Calculated properties

| crystal | symmetry | theory | bulk modulus [GPa] | observed |
|---|---|---|---|---|
| CuMg4O5 | C2/m | r2SCAN+U | 156 | - |
| ScAgSi | F-43m | r²SCAN | 85 | - |
| Bi6MoO9Cl6 | P21/m, monoclinic | r2SCAN+D4 | 56 | - |
| Ca2SiSe4 | Pnma, orthorhombic | r²SCAN | 38 | - |
| NbMoGe2Sb2 | Pmma, orthorhombic | r²SCAN | 135 | - |
| TiSe5 | Cmcm, orthorhombic | r2SCAN+rVV10 | 32 | - |
| hafnium germanate | C2, monoclinic | r²SCAN | 223 | HfGeO4 (I41/a): bulk modulus 242 GPa (high-pressure angle-dispersive powder X-ray diffraction) |
| La2RuN3 | Immm, orthorhombic | r²SCAN | 159 | - |